Computed values

Crystal  Symmetry  Case  Theory  Remark  Result  experiment
MoZn6  Fm-3m  -  PET-MAD-S 1.6 (machine-learned potential)  -  volume per atom 15.8 Å3/atom  -
LaRh2Zn2B  P4/mmm  -  mBEEF  -  ΔHf -0.61 eV per atom  -
weberite-type La3TaO7  Cmcm  +1% uniaxial strain along [100], other dimensions held  GW (G₀W₀@r²SCAN)  -  calculated bandgap 5.40 eV  unstrained La3TaO7 (orthorhombic weberite, Cmcm): band gap 4.6 eV
ordered In0.4Ga0.6Sb  R3m, no. 160  -  r2SCAN  without LO-TO splitting  highest optical phonon frequency at Γ 217 cm-1  -
NbWAl  I4mm, no. 107  -  r2SCAN  -  volume per atom 16.5 Å3/atom  -
HfNbSi  Ima2, no. 46  -  r2SCAN  -  lowest optical-branch frequency at the BZ center (negative for an imaginary mode) 123.5 cm-1  -
Ca3Ni2O5  Immm, no. 71  -  WC  doubtful: it includes the strain energy of another functional's geometry  ΔHf -2.32 eV per atom  -
Ti2GaB6  R-3m, no. 166  -  r2SCAN  -  lowest optical-branch frequency at the BZ center (negative for an imaginary mode) 129.9 cm-1  -
AlB2N3  I-4m2, no. 119  +0.5% biaxial strain in the (001) plane  HSE06  -  calculated direct gap Eg,dir 4.967 eV  -
TlIO3  R3m  -  HSE06  -  calculated direct gap Eg,dir 4.065 eV  -
LaMo2Si2C  P4/mmm  +2.4% uniaxial strain along [110]  LDA  -  DOS near EF (about ±0.2 eV) 0.462 states/eV per atom; strain energy 7.219 meV per atom; stress along the uniaxial loading direction (positive for tension) 5.963 GPa  -
LiTlS  P3m1, no. 156  +2.25% shear strain between [0001] and [1-100]  r2SCAN  -  static dielectric constant 12.8  -
TiNb2Co6Ga3  Immm, no. 71  -  r2SCAN  -  average distance from Nb to its 8 nearest neighbors 2.552 Å  -
CaAlAsO  P63mc  -  PET-MAD-S 1.6+D3(BJ) (machine-learned potential)  -  bulk modulus B0 76 GPa  -
ordered Mo0.625W0.375  P4/mmm, no. 123  on the lattice of Ta5W3  HSE12  -  calculated bandgap 0.00 eV  -
LiYSe2  P-3m1, no. 164  -  PET-OMAD-S+D3(BJ) (machine-learned potential)  -  volume per atom 21.2 Å3/atom  -
Al2BiSbTe4  P2/m, no. 10  at 3 GPa  PBEsol  -  DOS near EF (about ±0.2 eV) 0.427 states/eV per atom  -
LaCuO2  P6_3/mmc, no. 194  +1% biaxial strain in the (0001) plane  PET-MAD-S 1.6 (machine-learned potential)  -  volume per atom 18.1 Å3/atom  unstrained LaCuO2 (R-3m): volume 18.10 Å³/atom (diffraction)
MgSc2O  R3m, no. 160  -  r²SCAN+rVV10  -  ΔHf -1.59 eV per atom  -
IrGe2  Pnnm, no. 58  -  LDA (VWN)  -  DOS near EF (about ±0.4 eV) 0.418 states/eV per atom  -
Na2LiSbS4  P-42m  -  PBEsol  -  volume per atom 36.5 Å3/atom  -
HgSnSbBi  R3m, no. 160  -  PBEsol  -  C13 31.32 GPa; C33 51.49 GPa; C44 10.06 GPa; Poisson's ratio (Hill) 0.399; isotropic aggregate VP 2.636 km/s; speed of sound (shear waves, polycrystal) 1.082 km/s  -
Cs2HgPo2  C2/m, no. 12  +1% uniaxial strain along [001]  B1WC  -  calculated direct gap Eg,dir 1.932 eV  -
BaPtCuZn  R3m, no. 160  -  WC  -  DOS near EF (about ±0.2 eV) 0.439 states/eV per atom  -